Calculated properties

| compound | symmetry | case | functional | remark | result | observed |
|---|---|---|---|---|---|---|
| SrPdAs | P-6m2 | - | AM05 | - | lowest optical phonon frequency at Γ (imaginary shown as negative) 106.1 cm^-1 | - |
| monoclinic In₂PAs | Pm, No. 6 | +1.5% biaxial strain in the (100) plane, other dimensions held | HSE06 | - | computed minimum direct band gap 0.678 eV | - |
| triclinic C₄H₁₂F₄O₂S₂Ge₂ | P1̄, No. 2 | at 4.5 GPa | HSE06+BSE | - | binding energy Eb of the lowest-energy direct exciton 1.061 eV; energy of the lowest optically active exciton 4.413 eV; n_BSE(589 nm) 1.940 | - |
| trigonal HfSnSe₄ | P3̄m1, No. 164 | -1% biaxial strain in the (0001) plane | rev-vdW-DF2 | without LO-TO splitting | highest phonon wavenumber at q = 0 (without LO–TO splitting) 257 cm^-1 | - |
| SiN2 | Pa-3 | +2.4% uniaxial strain along [001] | HSE12 | - | computed energy band gap 7.18 eV | - |
| cubic perovskite RbCaH₃ | - | +0.8% biaxial strain in the (001) plane | LDA | - | computed energy band gap 2.92 eV | - |
| orthorhombic Rb₂Ag₂SnSe₄ | C222, No. 21 | - | PBE0 | - | computed minimum direct band gap 2.445 eV; median ħω of optical transitions 7.029 eV | - |
| tetragonal YCoIn₅ | P4/mmm, No. 123 | - | r2SCAN | - | lattice parameter along the a axis 4.549 Å; unit-cell parameter c 7.455 Å; density ρ 7.769 g/cm3; average nearest-neighbor distance 2.840 Å; minimum distance from Y to its nearest neighbors 3.217 Å; largest Y–ligand distance in the first coordination shell 3.231 Å | a = 4.551, c = 7.433 Å |
| spinel CdIn2O4 | Fd-3m | at 4 GPa | GLLB-SC | - | electron effective mass m* 0.25 mₑ | - |
| tetragonal U₂RuC₂ | I4/mmm, No. 139 | - | PBEsol | - | enthalpy of formation -0.20 eV atom⁻¹ | - |
| Mg2PdO3 | Immm | - | PBEsol | - | V/N 10.0 Å³ per atom | - |
| FeSi | P6/mmm | - | LDA | - | enthalpy of formation -0.45 eV atom⁻¹ | FeSi (P213): formation enthalpy -78.659 kJ/mol (298 K) |
| Cd2ZnSe3 | P3m1 | - | MACE-MPA-0 (machine-learned potential) | - | elastic tensor component C44 12.44 GPa; νH 0.345; longitudinal sound speed in the polycrystalline material 3.493 km/s; transverse elastic wave velocity in the polycrystal 1.700 km/s; θD^el 187.3 K | - |
| orthorhombic HfRuGe | Ima2, No. 46 | - | PET-OMat-S (machine-learned potential) | - | θD^el 361.2 K | - |
| Hg2RhAl3 | R-3m | at 10 GPa | HSE06 | - | elastic tensor component C33 316.1 GPa; elastic tensor component C44 53.86 GPa; νH 0.360; longitudinal sound speed in the polycrystalline material 4.515 km/s; transverse elastic wave velocity in the polycrystal 2.111 km/s; θD^el 280.2 K | - |
| orthorhombic Cs₂Na₂HfSe₄ | C222, No. 21 | - | HSE06 | - | computed minimum direct band gap 3.657 eV | - |
| rhombohedral Cs₂LuScS₄ | R3̄m, No. 166 | - | HSEsol | - | V/N 26.0 Å³ per atom | - |
| cubic Co | P4₁32, No. 213 | -3.6% biaxial strain in the (001) plane | HSE06 | - | density of states within about 0.4 eV of the Fermi energy 0.313 states/eV per atom; electron spin polarization in an energy window around EF -37.57 %; highest spin magnetic moment among all atomic sites 2.036 μ_B | unstrained Co (P63/mmc): ordered moment 1.72 μB (for Co, 0 K, neutron diffraction) |
| Cu3In2 | C2/m | - | BEEF-vdW | - | computed energy band gap 0.00 eV | - |
| C15H7Cl2N4O2 | P21/c | at 0.5 GPa | HSE12s | - | computed minimum direct band gap 0.485 eV; mh* (harmonic average over directions) 0.993 mₑ | - |
| orthorhombic ZrCuAl | Imma, No. 74 | - | LDA | doubtful: it includes the strain energy of another functional's geometry | enthalpy of formation -0.40 eV atom⁻¹ | - |
| triclinic AlBrF | P1̄, No. 2 | - | HSE06+D3(BJ) | - | computed minimum direct band gap 4.371 eV | - |
| inverse Heusler Ti2FeGa | F-43m | -1.2% uniaxial strain along [111] | PBEsol | - | density of states within about 0.2 eV of the Fermi energy 1.620 states/eV per atom; average Fermi velocity 1.535 10⁵ m/s; energy relative to the unstrained structure 0.990 meV/atom; uniaxial stress σ (positive in tension) -1.918 GPa | - |
| orthorhombic Pd₄Cu₃Ga | Cmmm, No. 65 | Cmmm order with 42% unlike pairs | r2SCAN | - | density of states within about 0.4 eV of the Fermi energy 0.247 states/eV per atom | - |